Simulation summary

La6Pd7Bi6 (C222) by DFT-r2SCAN -> E_form -1.02 eV per atom
MgGaBiTe (Pmm2) by r2SCAN+rVV10 (remark: the crystal is unstable) -> reaction energy for loss of solid Te 1.4 eV per Te atom
Pb2Fe3O6Br (P-1) by r2SCAN+U -> net spin moment 0.00 μB/atom
K2LiFeH6 (Fm-3m) by DFT-r2SCAN -> net spin moment 0.10 μB/atom
Ta6FeNi2 (I4/mcm) by DFT-r2SCAN -> mass per unit volume 15.07 g/cc, energy relative to competing phases 24 meV atom⁻¹, cohesive energy 7.02 eV per atom, total DOS at the Fermi energy 0.92 per eV per atom
Ga2(HPO3)3 (Pm) by DFT-PBE -> atomic volume 17.6 Å³ per atom [measured: Ga2(HPO3)3 (P63/m): volume = 11.55 Å³/atom (diffraction)]
Cs2ScRe(CN)6 (Fm-3m) by DFT-r2SCAN -> E_form -0.53 eV per atom
Li7Nd2Te6 (R3m) by DFT-r2SCAN -> E_form -1.32 eV per atom
ZnSiF6 (R-3) by DFT-r2SCAN -> mass per unit volume 3.91 g/cc, energy relative to competing phases -31 meV atom⁻¹, cohesive energy 4.54 eV per atom
LaScOSe2 (Pnma) by r2SCAN+rVV10 -> mass per unit volume 5.51 g/cc, energy relative to competing phases 41 meV atom⁻¹, cohesive energy 6.12 eV per atom
NiScO3 (C2/m) by r2SCAN+U -> maximum local magnetic moment 1.91 μ_B, net magnetization 0.00 T, ferromagnetic stabilization energy relative to the lowest competing magnetic order -51.4 meV per magnetic atom
LuMnAl (P4_122) by DFT-PBE -> net spin moment 0.00 μB/atom
V5F12 (P312) by r2SCAN+U -> atomic volume 12.0 Å³ per atom
SrBr2 (P21/m) by DFT-r2SCAN -> mass per unit volume 3.94 g/cc, cohesive energy 3.90 eV per atom [measured: SrBr2 (P4/n): cohesive energy = 264.7 kcal/mol; SrBr2 (tetragonal, P4/n): density = 4.216 g/cm³ (298 K)]
RbRuO4 (Pnma) by DFT-r2SCAN -> calculated electronic band gap 0.08 eV
BaNiH3 (Pm-3m) by DFT-r2SCAN -> atomic volume 11.3 Å³ per atom
cubic NaMgF3 by r2SCAN0 -> E_form -3.54 eV per atom [measured: NaMgF3 (Pnma): formation enthalpy = -1702 kJ/mol (powder, 298 K, precipitation calorimetry)]
WO2 (P4_2/mnm) by r2SCAN+U -> maximum local magnetic moment 1.01 μ_B, net magnetization 0.67 T, absolute spin polarisation at the Fermi level 100 %
KLuTe2 (R-3m) by r2SCAN+rVV10 -> net spin moment 0.00 μB/atom
ErRh2Si (Cmcm), nonmagnetic calculation by DFT-PBE -> E_form -1.02 eV per atom
Ba2NiTeO6 (R-3m) by r2SCAN+U -> calculated minimum direct band gap 3.36 eV
KLaSiS4 (P2_1) by DFT-HSE06 -> calculated electronic band gap 3.62 eV
Ti2NbRu (P4/nmm) by DFT-PBEsol -> E_form -0.35 eV per atom
Pt4Sn6Sb3Te3 (R3) by DFT-r2SCAN -> atomic volume 26.7 Å³ per atom
Rb2LiNiF6 (C2/m) by r2SCAN+U -> atomic volume 13.8 Å³ per atom
LiMnCoAs (F-43m) by DFT-r2SCAN -> atomic volume 11.9 Å³ per atom
Na3FeO2 (Fmmm) by DFT-r2SCAN -> E_form -1.24 eV per atom
LaAgO2 (P6_3/mmc) by r2SCAN, averaged at 300 K -> mean hole effective mass mh* 3.78 m_e
LiTiCo2H6 (Fm-3m) by DFT-r2SCAN -> mass per unit volume 4.54 g/cc, cohesive energy 3.18 eV per atom, total DOS at the Fermi energy 0.26 per eV per atom
LiMnGeF7 (P2) by r2SCAN+rVV10 -> mass per unit volume 3.97 g/cc, energy relative to competing phases 27 meV atom⁻¹, cohesive energy 4.42 eV per atom
Mn4Fe4N (I4/mmm) by DFT-r2SCAN -> calculated electronic band gap 0.00 eV
CsCuZn2Se3 (Ama2) by DFT-HSE06 -> atomic volume 25.2 Å³ per atom